Calculated properties

| Formula | Symmetry | Case | Theory | Remark | Result | experiment |
|---|---|---|---|---|---|---|
| Zn2TeS | P-4m2 | - | PBEsol | doubtful | lattice thermal conductivity at 300 K, averaged over x, y and z 11.73 W m-1 K-1; lattice thermal conductivity perpendicular to the c axis at 300 K 12.47 W m-1 K-1; phonon thermal conductivity along the c-axis at 300 K 10.26 W m-1 K-1; mean phonon thermal conductivity κ$_{ph}$ at 300 K, excluding phonon-isotope scattering 12.30 W m-1 K-1 | - |
| cadmium telluride (CdTe) | - | at 3 GPa | PW91 | - | computed energy band gap 0.89 eV | CdTe (zincblende, F-43m) at ambient pressure: band gap = 1.56 eV (300 K) |
| Zn2SeTe | P-4m2 | -1.2% biaxial strain in the (001) plane | r²SCAN+D4 | - | computed E$_{g}$^dir 1.496 eV | unstrained ZnSe0.5Te0.5 (alloy, F-43m): band gap = 2.3 eV |
| boron nitride (BN) | P-6m2 | +1.5% biaxial strain parallel to (0001) | rev-vdW-DF2 | - | VRH shear modulus G 98.74 GPa; Young's modulus (Voigt–Reuss–Hill average) 232.8 GPa; elastic stiffness coefficient c$_{11}$ 799.6 GPa; elastic stiffness coefficient c$_{12}$ 144.3 GPa; elastic stiffness coefficient c$_{13}$ -7.66 GPa | unstrained BN (cubic, F-43m): shear modulus = 409 GPa; unstrained BN (hexagonal, P63/mmc): Young's modulus = 84 GPa (ceramic) |
| B1 lithium bromide | - | at 10 GPa | PBE | without LO-TO splitting | highest Γ-point phonon frequency 287 cm⁻¹ | LiBr (Fm-3m): highest zone-centre phonon = 171 cm⁻¹ (film, 295 K, far-infrared transmission minimum) |
| rock-salt magnesium sulphide | Fm-3m | applied [110]–[001] shear of +1.5% | PBEsol | - | bulk modulus 78 GPa | MgS (Fm-3m): bulk modulus = 78.9 GPa (powder, high-pressure equation of state) |
| CsI | Fm-3m | - | PBEsol | - | Poisson's ratio from the Hill-averaged bulk and shear moduli 0.307; polycrystalline longitudinal sound velocity 2.039 km s⁻¹; polycrystalline transverse sound velocity 1.077 km s⁻¹; Debye temperature Θ$_{D}$ from the average sound velocity 93.74 K | CsI (CsCl structure, Pm-3m): transverse speed of sound = 1.267 km/s (polycrystal, derived from elastic constants and density, VRH average); CsI (CsCl type, Pm-3m): Poisson's ratio = 0.26, longitudinal speed of sound = 2.225 km/s (286 K, Hill average of single-crystal elastic constants, ultrasonic pulse); CsI (Pm-3m): Debye temperature = 102 K (from measurements near half the Debye temperature) |
| In | I4/mmm | +1.5% biaxial strain in the (110) plane | PET-OMAD-S (machine-learned potential) | doubtful | total energy per atom referenced to zero strain 0.217 meV per atom; average in-plane stress (tensile positive) 0.100 GPa | - |
| CaGaN | P4/nmm | - | r2SCAN | - | computed energy band gap 0.00 eV | - |
| AlBP$_{2}$ | P3m1 | - | PBE | - | computed E$_{g}$^dir 1.262 eV | - |
| 3R-LaCuO$_{2}$ | - | at 8 GPa | CHGNet 0.3.0 (machine-learned potential) | - | V/N 17.1 Å³ per atom | LaCuO2 (R-3m) at ambient pressure: volume = 18.10 Å³/atom (diffraction) |
| ruthenium disulphide (RuS$_{2}$) | P4$_{2}$/mnm | - | PBE | - | V/N 17.5 Å³ per atom | RuS2 (Pa-3): volume = 14.72 Å³/atom (diffraction) |